Computed values

When CdSnF6 (cadmium tin fluoride) (#148) is calculated with GW (G0W0 from PBE), the calculated band gap is 7.13 eV.
When ordered Mg0.5Zn0.5Te (#115) is calculated with LDA (VWN), the calculated band gap is 1.27 eV.
When ilmenite-type LiTaO3 (R-3) is calculated with GGA-PBEsol, the calculated band gap is 4.41 eV. Experimentally, LiTaO3 (R3c) has a band gap of 4.7 eV.
When Sb5GaN4As2 (P31m) (on the lattice of In5GaN4As2) is calculated with GGA-PBE, the calculated band gap is 0.00 eV.
We ran LDA (VWN) on cubic PbTiO3 (Pm-3m) and found that its calculated band gap is 1.55 eV.
We ran GGA-PBE on Zr3Ta3Ga4 (Amm2) (+0.8% biaxial strain in the (001) plane) and found that its calculated band gap is 0.00 eV.
When LuScCl6 (lutetium scandium chloride) (#146) is calculated with revPBE, the calculated band gap is 3.86 eV.
When ordered WSe0.25Te1.75 (#6) is calculated with HSE, the calculated band gap is 1.16 eV.
We ran HSE06@PBE on MgZn2O3 (P3m1) (-1.5% biaxial strain in the (0001) plane) and found that its calculated band gap is 2.97 eV. Experiment gives MgZn2O3 (alloy, P63mc) a band gap of 3.99 eV (film, optical transmission).
When ordered HfGe0.5Si0.5O4 (#82) (pressure: 12 GPa) is calculated with GGA-PBE, the calculated band gap is 4.94 eV.
We ran r²SCAN on TiSi2O6 (#21) (cell parameters taken from SnSi2O6) and found that its calculated band gap is 4.52 eV.
When Na4SnO4 (sodium tin oxide) (#2) (+1% uniaxial strain parallel to [001]) is calculated with PBE0@PBE, the calculated band gap is 4.37 eV.